Calculated properties

CsBa5Ta4Nb2O18 (space group P-6m2) by r²SCAN => density 7.84 g/cm³, energy above competing phases 81 meV/atom, cohesive energy 6.60 eV/atom, states at Fermi level 0.17 per eV per atom
phenakite (beryllium silicate), temperature: 300 by Boltzmann equation in r2SCAN => mean lattice thermal conductivity at 300 K by the Boltzmann equation in r2SCAN 63.29 W/(m K), lattice thermal conductivity in its worst direction at 300 K by the Boltzmann equation in r2SCAN 52.35 W/(m K), ratio of the best direction's lattice thermal conductivity to the worst's at 300 K by the Boltzmann equation in r2SCAN 1.63, mean width of the phonons, as a share of their frequency, at 300 K by the Boltzmann equation in r2SCAN 0.30 %, share of the lattice thermal conductivity that is tunnelling between modes at 300 K by the Boltzmann equation in r2SCAN 1.00 %
molybdenum trioxide (MoO$_3$) (space group R3m, rhombohedral) by r2SCAN+rVV10 => energy of formation -2.06 eV/atom; vs lab value: MoO3 (Pnma): formation enthalpy -746.1 kJ/mol (298 K)
bismuth oxide (Bi$_2$O$_3$) (space group R$\bar{3}$c, rhombohedral) by HSE => volume 16.3 Å³/atom; vs lab value: Bi2O3 (P-421c): volume 16.91 Å³/atom (diffraction)
zinc blende SnSi by r2SCAN, on the structure from r2SCAN+rVV10, of the electrons alone, at long wavelengths => refractive index in r2SCAN 3.815, birefringence in r2SCAN 0.000
KNiO$_2$ (space group C2/m, monoclinic) by r2SCAN+U => bulk modulus 41 GPa
AuAlGeTe4 (space group I-4), temperature: 300 by derived from AMSET without the carriers' screening of phonons (r2SCAN's bands fitted to HSE06's, with spin-orbit coupling), and from the phonons' Boltzmann equation (r2SCAN+rVV10) => peak figure of merit with holes at 600 K for the lattice scaled from 300 K 0.78
Rb$_2$NaIn$_3$Te$_6$ (space group Ibam, orthorhombic) by r2SCAN+rVV10 with the gap of HSE06, with independent particles => film's extinction coefficient k at 248 nm 1.59, film's refractive index n at 248 nm 2.81
Mo$_4$RuSi$_3$ (space group I4/mcm, tetragonal) by r²SCAN => density 8.42 g/cm³, energy above competing phases 71 meV/atom, cohesive energy 5.73 eV/atom, states at Fermi level 0.72 per eV per atom
ZnCo2Se4 (space group Fd-3m), (311) surface, no spin by r2SCAN+rVV10 => surface energy 1.02 J/m2
BaI2 (space group Pa-3) by HSE => calculated least direct gap 4.91 eV, density 4.23 g/cm³, energy above competing phases 44 meV/atom; vs lab value: BaI2 (C23, Pnma): density 5.15 g/cm³
ThOs$_4$As$_{10}$P$_2$ (space group C2/m, monoclinic) by GGA-PBEsol => energy of formation -0.43 eV/atom